Calculated properties

monoclinic Gd2LiS3 (space group C2/c) / HSE06 / calculated electronic band gap 0.00 eV
orthorhombic Gd2O5Zr (space group Cmcm) / HSE06 / calculated electronic band gap 5.49 eV
triclinic Bi17NbO36Y6 (space group P1) / HSE06 / calculated electronic band gap 1.66 eV
monoclinic Mg15Nb32O96Zn (space group C2) / HSE06 / calculated electronic band gap 5.20 eV
monoclinic BaO10Sc2Si3 (space group P21/m) / an optimally tuned hybrid with spin-orbit coupling / calculated electronic band gap 8.36 eV
tetragonal As2CuIn3Se2 (space group P-4m2) / HSE06 / calculated electronic band gap 0.47 eV
tetragonal AgInMg2Te4 (space group I-42m) / G0W0 with spin-orbit coupling / calculated electronic band gap 2.20 eV
tetragonal GdMnO4 (space group I41/amd) / r2SCAN / calculated electronic band gap 1.52 eV
orthorhombic ClNZn2 (space group Pna21) / HSE06 / calculated electronic band gap 3.52 eV [experimental value: band gap = 3.21 eV]
Ca2NiC (space group P-6m2) / r2SCAN / calculated electronic band gap 0.00 eV
rock-salt CoO (space group Fm-3m) / r²SCANh / calculated electronic band gap 2.62 eV
monoclinic Hg3S2Se (space group Cc) / r2SCAN / calculated electronic band gap 0.00 eV
SbAsSe3 (space group Pnma) / r²SCAN+D4 / calculated electronic band gap 0.68 eV
oldhamite (CaS) / HSE06 / calculated electronic band gap 3.38 eV [experimental value: band gap = 4.43 eV (NaCl type, single crystal, 2 K, indirect, X conduction band to Γ valence band)]
Ca3Pd6Bi5 (space group Pmmn) / r2SCAN / calculated electronic band gap 0.00 eV
rhombohedral Al2B2BaO7 (space group R32), start: HSE06 / GW (G₀W₀@HSE06) / calculated electronic band gap 8.48 eV [experimental value: optical gap = 6.19 eV]
hexagonal LiPSn (space group P63mc) / HSE06 / calculated electronic band gap 0.82 eV
β-GaHO2 / r²SCAN+rVV10 / calculated electronic band gap 4.16 eV [experimental value: GaHO2 (α, orthorhombic, Pnma): optical gap = 5.27 eV (direct allowed, sol-gel film on quartz annealed at 300 C, UV-VIS absorption)]
Ba3GaN3 (space group P63/m) / HSE06 / calculated electronic band gap 1.18 eV
tetragonal Fe3Ti5 (space group P4/mmm) / r2SCAN / calculated electronic band gap 0.00 eV
GdGaO3 (space group Pnma) / HSE06 / calculated electronic band gap 5.72 eV
monoclinic ordered In0.5Ga1.5O3 (space group Cm) / HSE06 / calculated electronic band gap 3.36 eV [experimental value: In0.5Ga1.5O3 (alloy): band gap = 4.55 eV (PLD film)]
BaNd2Sc2O7 (space group P42/mnm) / HSE06 (remark: 4f levels left out) / calculated electronic band gap 5.19 eV
monoclinic CrF48Ge3S8 (space group C2/m) / HSE06 / calculated electronic band gap 3.43 eV